| Formula | Space group | Theory | Volume [Å³ per atom] | measured |
|---|---|---|---|---|
| SnSi4C5 | R3m | PBEsol | 11.4 | - |
| iridium disulfide | P4₂/mnm | PBE | 17.9 | IrS2 (Pnma): volume = 16.54 Å³/atom (diffraction) |